compound  space group  method  calculated direct gap Eg,dir [eV]  expt.
paraelectric LiNbO3  -  PBE0@PBE  5.327  LiNbO3 (R3c): smallest direct gap 4.12 eV (optical absorption)
LiCaInF6  P-31c  HSE06@PBE  7.761  -